DFT results

crystal & symmetry & system & theory & remark & result & lab value \\
\hline
MgPdGa & P21/c & - & r²SCAN+SOC & doubtful: it includes the strain energy of another functional's geometry & formation energy -0.52 eV per atom & - \\
HfGe & Immm & constrained to the TaGe lattice & MS2 & - & computed band gap 0.00 eV & unstrained HfGe (Pnma): band gap 0 eV (metallic, no gap) \\
TiO2(B) & C2/m & - & HSE & - & computed band gap 4.43 eV & band gap 3.0 eV (TiO2 (B), n-type) \\
C4H5N3O5 & P-1 & - & r²SCAN+D3(BJ) & - & formation energy -0.52 eV per atom & - \\
Sc3NiZn2 & P4/mmm & - & r²SCAN & - & formation energy -0.44 eV per atom & - \\
HgInGa4S8 & P-42m & - & PET-MAD-S 1.6 (machine-learned potential) & doubtful: it relaxed to a cell whose proportions differ from the given one's by over 8% & volume 22.9 Å³ per atom & - \\
K2Cd2STeSe & Cm & ε_biax = -1.5% in the (001) plane & HSE & - & lattice constant a 14.49 Å; lattice constant b 4.399 Å; lattice constant c 8.190 Å; density 4.053 g/cm³; mean distance to the nearest neighbour 2.754 Å; shortest distance from Se to its first shell of neighbours 2.699 Å & - \\
Mn6Fe3Co2Ni & Cm & ε_biax = +1.5% in the (001) plane & GGA-PBEsol & - & computed band gap 0.00 eV & - \\
BeSiSb2 & Fdd2 & - & r²SCAN & - & volume 24.7 Å³ per atom & - \\
Hf2NbS3Te3 & P3m1 & - & HSE06+D3(BJ) & - & computed band gap 0.00 eV & - \\
Cs2US4 & I4/mmm & - & r²SCAN & without LO-TO splitting & highest zone-center phonon frequency 351 cm⁻¹ & - \\
LaSeO & Cmce & constrained to the LaSO lattice & r²SCAN & - & median energy of the optical transitions 5.854 eV & - \\
Cs2GeCl2At2 & I4/mmm & - & TASK & - & mean electron effective mass 0.34 electron masses & - \\
Ni2RhAl4 & R-3m & - & PET-OMat-S (machine-learned potential) & without LO-TO splitting & highest zone-center phonon frequency 359 cm⁻¹ & - \\
GeSb2Te4 & - & 2D form, uniaxial Δa/a_0 = +2%, with a the shortest lattice vector & HSE06@PBE & - & computed smallest direct gap 0.759 eV & - \\
PbFCl-type LaSF & - & ε_biax = -0.5% in the (001) plane & GGA-PBEsol & - & hole mass (harmonic mean over directions) 1.209 m_e; energy relative to the unstrained cell 0.460 meV/atom; mean in-plane stress, positive in tension -0.799 GPa & - \\